Sc5Si3 (space group P63/mcm) was studied in PBE0, where its lattice parameter a equals 7.865 Å and its c equals 5.815 Å. Experimentally, Sc5Si3 (P63/mcm) has a = 7.861, c = 5.812 Å (Mn5Si3 type). LaNi12B6 (space group Cmc21) was studied in r²SCAN, where its lattice parameter a equals 9.538 Å, its length of lattice vector b equals 7.349 Å and its c equals 11.002 Å. In experiments on it, a = 9.598, b = 7.414, c = 11.075 Å (diffraction, on the paper's own axes). rock-salt RbH was studied in BLYP, where its lattice parameter a equals 6.140 Å. When it is measured, a = 6.036 Å (X-ray powder diffraction). IrSe2 (space group Pnma) was studied in BLYP, where its lattice parameter a equals 21.772 Å, its length of lattice vector b equals 3.863 Å and its c equals 6.157 Å. Experimentally, it has a = 20.94, b = 3.74, c = 5.93 Å (diffraction, on the paper's own axes).